Relaxed structures from a DFT study of ZnO (P63mc) with Be on 1.39% of the Zn sites (5.9×10²⁰ cm⁻³); periodic array of neutral dopants, at the undoped r2SCAN lattice

They can include metastable forms, forms that only their symmetry keeps from distorting, and reference structures, such as a clean host or a free molecule. Many lattices were held, and may come from another functional.

A doped cell (1 Be, 72 O and 71 Zn atoms), relaxed in r2SCAN on the undoped crystal's lattice:
144
Lattice="-9.7064 -5.604 0 -9.7064 5.604 0 0 0 -15.6349" pbc="T T T"
Be -1.618 -0.934 -15.615
O -1.618 -0.934 -13.922
O -9.708 -3.746 -13.664
O -6.465 -3.732 -13.66
O -14.56 -0.934 -13.666
O -11.324 -0.941 -13.66
O -8.089 -0.934 -13.666
O -4.843 -0.93 -13.664
O -12.933 1.874 -13.664
O -9.715 1.874 -13.664
O -6.477 1.872 -13.66
O -3.234 1.858 -13.664
O -8.098 4.674 -13.664
Zn -3.19 -1.842 -13.099
Zn -1.618 0.881 -13.099
Zn -9.752 3.762 -13.099
Zn -8.081 -4.665 -13.036
Zn -16.186 -1.861 -13.039
Zn -12.944 -1.879 -13.039
Zn -9.704 -1.879 -13.039
Zn -6.462 -1.861 -13.039
Zn -14.549 0.938 -13.039
Zn -11.324 0.925 -13.036
Zn -8.1 0.938 -13.039
Zn -4.861 0.939 -13.036
O -8.087 -4.669 -11.057
O -12.941 -1.869 -11.056
O -9.707 -1.869 -11.056
O -6.469 -1.868 -11.056
O -3.22 -1.859 -11.11
O -14.559 0.935 -11.056
O -11.324 0.932 -11.057
O -8.09 0.935 -11.056
O -4.855 0.935 -11.057
O -1.618 0.916 -11.11
O -9.722 3.745 -11.11
O -6.473 3.736 -11.056
Zn -9.717 -3.744 -10.448
Zn -6.471 -3.736 -10.423
Zn -14.56 -0.934 -10.426
Zn -11.324 -0.934 -10.423
Zn -8.089 -0.934 -10.426
Zn -4.841 -0.939 -10.448
Zn -1.618 -0.934 -10.43
Zn -12.94 1.882 -10.448
Zn -9.708 1.882 -10.448
Zn -6.471 1.868 -10.423
Zn -3.225 1.86 -10.448
Zn -8.101 4.665 -10.448
O -9.708 -3.74 -8.463
O -4.849 -0.934 -8.463
O -1.618 -0.934 -8.459
O -12.94 1.872 -8.463
O -9.709 1.872 -8.463
O -3.233 1.864 -8.463
O -8.093 4.67 -8.463
O -6.471 -3.736 -8.438
O -14.56 -0.934 -8.441
O -11.324 -0.934 -8.438
O -8.089 -0.934 -8.441
O -6.471 1.868 -8.438
Zn -11.324 -4.668 -7.824
Zn -8.093 -4.673 -7.818
Zn -16.184 -1.863 -7.817
Zn -12.943 -1.876 -7.817
Zn -9.705 -1.876 -7.817
Zn -6.465 -1.863 -7.817
Zn -3.237 -1.869 -7.824
Zn -14.552 0.937 -7.817
Zn -11.324 0.939 -7.818
Zn -8.096 0.937 -7.817
Zn -4.848 0.931 -7.818
Zn -9.705 3.735 -7.824
O -8.094 -4.673 -5.83
O -16.184 -1.862 -5.831
O -12.944 -1.877 -5.831
O -9.704 -1.877 -5.831
O -6.464 -1.862 -5.831
O -3.236 -1.868 -5.848
O -14.551 0.937 -5.831
O -11.324 0.94 -5.83
O -8.098 0.937 -5.831
O -4.848 0.931 -5.83
O -1.618 0.935 -5.848
O -9.706 3.736 -5.848
Zn -9.716 -3.745 -5.189
Zn -6.471 -3.736 -5.215
Zn -14.56 -0.934 -5.205
Zn -11.324 -0.934 -5.215
Zn -8.089 -0.934 -5.205
Zn -4.841 -0.938 -5.189
Zn -1.618 -0.934 -5.222
Zn -12.939 1.881 -5.189
Zn -9.709 1.881 -5.189
Zn -6.471 1.868 -5.215
Zn -3.226 1.859 -5.189
Zn -8.101 4.666 -5.189
O -1.618 -0.934 -3.26
O -9.731 -3.755 -3.203
O -6.471 -3.736 -3.231
O -14.56 -0.934 -3.218
O -11.324 -0.934 -3.231
O -8.089 -0.934 -3.218
O -4.825 -0.946 -3.203
O -3.211 1.849 -3.203
O -12.938 1.899 -3.203
O -9.71 1.899 -3.203
O -6.471 1.868 -3.231
O -8.117 4.658 -3.203
Zn -8.087 -4.669 -2.605
Zn -12.939 -1.878 -2.598
Zn -9.71 -1.878 -2.598
Zn -6.461 -1.866 -2.598
Zn -14.553 0.942 -2.598
Zn -11.324 0.932 -2.605
Zn -8.096 0.942 -2.598
Zn -4.855 0.935 -2.605
Zn -6.481 3.738 -2.598
Zn -3.193 -1.844 -2.529
Zn -1.618 0.885 -2.529
Zn -9.749 3.76 -2.529
O -8.08 -4.665 -0.629
O -12.937 -1.916 -0.617
O -9.711 -1.916 -0.617
O -6.427 -1.848 -0.617
O -11.324 0.924 -0.629
O -4.862 0.939 -0.629
O -14.52 0.962 -0.617
O -8.128 0.962 -0.617
O -6.515 3.756 -0.617
O -3.017 -1.742 -0.536
O -1.618 0.682 -0.536
O -9.925 3.862 -0.536
Zn -9.742 -3.805 -0.006
Zn -6.462 -3.731 -0.001
Zn -14.56 -0.934 -0.011
Zn -11.324 -0.945 -0.001
Zn -8.089 -0.934 -0.011
Zn -4.776 -0.93 -0.006
Zn -3.2 1.799 -0.006
Zn -12.9 1.933 -0.006
Zn -9.748 1.933 -0.006
Zn -6.48 1.873 -0.001
Zn -8.166 4.674 -0.006
